Within PBEsol, Fr2TiCl6 (Fm-3m) is found to have a relative permittivity εr (electronic contribution, averaged over directions) of 3.304, a n∞ (orientational average) of 1.818 and a Δn (ne − no) of 0.000.

Within LDA, Mg4Ga2AsPN8 (Pm) is found to have a relative permittivity εr (electronic contribution, averaged over directions) of 4.805 and a n∞ (orientational average) of 2.192.

Mg6Te5S (Pm) was studied in r²SCAN, where its relative permittivity εr (electronic contribution, averaged over directions) equals 4.840 and its n∞ (orientational average) equals 2.200.

Cu2GaBSe4 (I-4) was studied in HLE16, where its relative permittivity εr (electronic contribution, averaged over directions) equals 7.037 and its n∞ (orientational average) equals 2.653.

Within r2SCAN+D3(BJ), Y2H2SOSe2 (Pm) is found to have a relative permittivity εr (electronic contribution, averaged over directions) of 5.452 and a n∞ (orientational average) of 2.335.

Within r²SCAN, CsNaZnO2 (C2/c) is found to have a relative permittivity εr (electronic contribution, averaged over directions) of 3.488 and a n∞ (orientational average) of 1.868.

When LaSF (tetragonal, PbFCl type, P4/nmm) is measured, the refractive index is 2.06 (least principal value, immersion). Within r²SCAN, LaSF (P-6m2) is found to have a relative permittivity εr (electronic contribution, averaged over directions) of 5.237, a n∞ (orientational average) of 2.288 and a Δn (ne − no) of 0.062.

CsKRb3F5 (Cm) was studied in r²SCAN, where its relative permittivity εr (electronic contribution, averaged over directions) equals 2.082 and its n∞ (orientational average) equals 1.443.

Within PBEsol, Na3VS2Se2 (Fmm2) (remark: doubtful) is found to have a relative permittivity εr (electronic contribution, averaged over directions) of 7.251 and a n∞ (orientational average) of 2.693.

Within PBEsol, AgCu2PS4 (Pmn2_1) (uniaxial [010] strain of +2.4%, laterally clamped) (remark: doubtful) is found to have a relative permittivity εr (electronic contribution, averaged over directions) of 9.412 and a n∞ (orientational average) of 3.068.

ordered BeCdZn0.5Hg0.5S3 (Cm) ([100], [010] shear strain component = +1.5%) was studied in PBEsol (remark: doubtful), where its relative permittivity εr (electronic contribution, averaged over directions) equals 6.562 and its n∞ (orientational average) equals 2.562.

Within PBEsol, MgAs2O4 (C2/m) is found to have a relative permittivity εr (electronic contribution, averaged over directions) of 3.902 and a n∞ (orientational average) of 1.975.

Experiment gives unstrained MgSiP2 (I-42d) an electronic permittivity of 7.423 (single crystal, in the basal plane, ellipsometry). chalcopyrite MgSiP2 ([110] axis strained uniaxially by -1%) was studied in r2SCAN+D3(BJ), where its relative permittivity εr (electronic contribution, averaged over directions) equals 7.708 and its n∞ (orientational average) equals 2.776.

ordered Cs0.5Na0.5InO (Cm) was studied in r2SCAN+D3(BJ), where its relative permittivity εr (electronic contribution, averaged over directions) equals 5.324 and its n∞ (orientational average) equals 2.308.

Within r2SCAN+D3(BJ)-ATM, Mg2Sb2O7 (C2/m) is found to have a relative permittivity εr (electronic contribution, averaged over directions) of 3.214 and a n∞ (orientational average) of 1.793.

Ir2SbAsSe2 (P2_1) ([001] axis strained uniaxially by -0.75%) was studied in r2SCAN+D3(BJ)-ATM, where its relative permittivity εr (electronic contribution, averaged over directions) equals 15.72 and its n∞ (orientational average) equals 3.965.

Within r²SCAN, ordered Ba0.5Sr0.5SeO4 (P-3m1) is found to have a relative permittivity εr (electronic contribution, averaged over directions) of 2.512, a n∞ (orientational average) of 1.585 and a Δn (ne − no) of -0.030.

CsK4CuO2Se (P4/mmm) ([001] axis strained uniaxially by -1.5%) was studied in PBEsol (remark: doubtful), where its relative permittivity εr (electronic contribution, averaged over directions) equals 3.487 and its n∞ (orientational average) equals 1.867.

MgB2GeO6 (R-3) was studied in LDA, where its relative permittivity εr (electronic contribution, averaged over directions) equals 3.349, its n∞ (orientational average) equals 1.830 and its Δn (ne − no) equals -0.141.

Within PBEsol, Hg2SiSe2S2 (P1) (remark: doubtful) is found to have a relative permittivity εr (electronic contribution, averaged over directions) of 8.877 and a n∞ (orientational average) of 2.979.

Within N12, Mg4ZnCdO6 (C2/m) is found to have a relative permittivity εr (electronic contribution, averaged over directions) of 3.724 and a n∞ (orientational average) of 1.930.

CaPb2SnTe4 (P4/mmm) ((001)-plane biaxial strain: +2.4%, cell clamped out of plane) was studied in PBEsol (remark: doubtful), where its relative permittivity εr (electronic contribution, averaged over directions) equals 23.16 and its n∞ (orientational average) equals 4.812.

Within r²SCAN, KTl2InF4 (Pm) is found to have a relative permittivity εr (electronic contribution, averaged over directions) of 3.886 and a n∞ (orientational average) of 1.971.

Within PBEsol, SrZnO2 (Cmcm) is found to have a relative permittivity εr (electronic contribution, averaged over directions) of 4.301 and a n∞ (orientational average) of 2.074.